PbSnSSe (R3m) | r²SCAN+rVV10 (remark: doubtful: the gap is so narrow that the bands may be inverted) | average electron effective mass 0.13 mₑ
ordered TiGe0.5Si1.5 (C2), (100) surface plane, slab thickness = 8.4 Å | PBEsol | workfunction 4.26 eV
zincblende silver bromide | r²SCAN+D4 | longitudinal sound velocity v_l (polycrystalline) 2.638 km s⁻¹ | aggregate shear-wave velocity V_S 0.562 km s⁻¹ | Debye temperature from elastic wave velocities 61.61 K [experiment: AgBr (Fm-3m): longitudinal speed of sound 3.06 km/s (low temperature, LA phonon velocity near zone centre), Debye temperature 140 K (calorimetric)]
ordered PbS0.5Se0.5 (P3m1), (11-20) surface plane, slab thickness = 10.4 Å | PBEsol | surface energy σ 0.43 J m⁻²
GaBP2 (P3m1), (11-20) surface plane, slab thickness = 5.3 Å | PBE | surface energy σ 0.61 J m⁻²
hafnium oxide (Pca21), (100) surface plane, slab thickness = 10.4 Å | r2SCAN (remark: doubtful: the cells may differ in a second way, such as a distortion that only some of them made, so their differences needn't come from the stated change) | surface energy σ 1.57 J m⁻²
TaSTe (R3m) | revPBE | D(E) averaged from about 0.2 eV below to about 0.2 eV above E_F 0.967 states/eV per atom | average band velocity magnitude at E_F 2.178 10⁵ m/s
W2MoGe3Si3 (Cm), (010) surface plane, slab thickness = 7.0 Å | PBEsol | D(E) averaged from about 0.2 eV below to about 0.2 eV above E_F 0.713 states/eV per atom
Sc4O3Se2S (C2) | LDA (remark: doubtful: it includes the strain energy of another functional's geometry) | mixing energy relative to Sc4O3S3 and Sc4O3Se3 in the R32 structure 0.716 meV/atom
ordered Zr0.2Ti0.8N (I4/m) | PBEsol | volume 9.9 A^3/atom
FeB-type zirconium monogermanide, (100) surface plane, slab thickness = 14.2 Å | PBE | ⟨d_NN⟩ 2.692 angstrom | geometric slab thickness excluding atomic radii 12.42 angstrom | shortest interatomic distance 2.630 angstrom
TiCrH (Amm2), (010) surface plane, slab thickness = 6.4 Å | PBE (remark: doubtful) | D(E) averaged from about 0.2 eV below to about 0.2 eV above E_F 0.990 states/eV per atom
NiTeSe (P3m1) | r2SCAN | D(E) averaged from about 0.2 eV below to about 0.2 eV above E_F 0.435 states/eV per atom | average band velocity magnitude at E_F 5.394 10⁵ m/s
Ti2NbVO8 (P1), point defect Va_O^{0} (next to 2 Nb and 1 Ti), 36-atom supercell | LDA | mean radial displacement of the defect's first coordination shell (positive outward) -0.031 angstrom | maximum atomic displacement in the host lattice 0.154 angstrom
ordered HfTe1.5S1.5 (Pm), isolated sheet, number of layers: 3 | PBE+D3(BJ) (remark: doubtful) | D(E) averaged from about 0.2 eV below to about 0.2 eV above E_F 0.160 states/eV per atom
WMo2TaN4 (P-6m2), neutral W-on-Mo antisite, 32-atom cell, from the pure elements | r2SCAN | defect formation energy 0.56 eV
alpha-germanium selenide, isolated sheet, 1L | LDA | calculated VBM–CBM gap 1.10 eV [experiment: GeSe (Pnma): band gap 1.26 eV (nanostructure, 4 layers, diffuse reflectance)]
ordered BiSbS0.5Te2.5 (Pm) | PBE+D3(BJ) | Te–neighbour distance averaged over the 3 closest atoms 3.085 angstrom
VNiSi (F-43m) | PBE | magnetic moment per atom 0.31 Bohr magnetons per atom
HfGeO4 (Cmmm), (100) surface, 13.2 Å film | r2SCAN | ionization potential (IP) 8.21 eV
LaIn3 (Pm-3m) | AM05 | D(E) averaged from about 0.4 eV below to about 0.4 eV above E_F 0.452 states/eV per atom
WTaS2Se2 (P-6m2), neutral S-on-W antisite, 24-atom cell | rev-vdW-DF2 | D(E) averaged from about 0.4 eV below to about 0.4 eV above E_F 0.470 states/eV per atom
AlBN2, isolated sheet | LDA | electron affinity χ 2.18 eV
ordered Y2Mg0.5Zn0.5Se4 (F-43m) | PBEsol | ΔH_f -1.59 eV/atom
C40 NbSi2 (P6222) | revPBE (remark: doubtful: it includes the strain energy of another functional's geometry) | ΔH_f -0.53 eV/atom [experiment: formation enthalpy -138 kJ/mol (298 K)]
NbVO5 (Cc) | LDA | calculated largest energy gap near the Fermi level 1.967 eV | calculated E_gap (HOMO-LUMO) 1.967 eV
silver (R-3m), (10-11) surface plane, slab thickness = 12.3 Å | LDA | workfunction 4.88 eV [experiment: Ag (phase not stated): work function 4.6 eV (polycrystal, Richardson value with fitted prefactor, thermionic emission)]
RuNiCu (I4mm), (110) surface, 3.7 Å film | MACE-MPA-0 (machine-learned potential) | surface energy σ 1.96 J m⁻²
orthorhombic GeS (Pnma), sheet, 1 layer | LDA (remark: doubtful: it relaxed to a cell whose proportions differ from the given one's by over 8%) | cleavage energy 0.54 J m⁻²
Al5InP2As3Sb (P1) | PBEsol (remark: doubtful: it includes the strain energy of another functional's geometry) | mixing energy relative to Al6P2As3Sb and In6P2As3Sb in the Cm structure -2.720 meV/atom
cubic strontium disilicide, point defect Si_i^{0}, Si-rich limit, 24-atom supercell | PBEsol (remark: doubtful) | defect formation energy 2.52 eV
CoNiCu (P3m1) | EAM (force field) | C44 60.00 GPa | Poisson's ratio ν_H in the Hill approximation 0.302 | longitudinal sound velocity v_l (polycrystalline) 5.280 km s⁻¹ | aggregate shear-wave velocity V_S 2.810 km s⁻¹ | Debye temperature from elastic wave velocities 417.0 K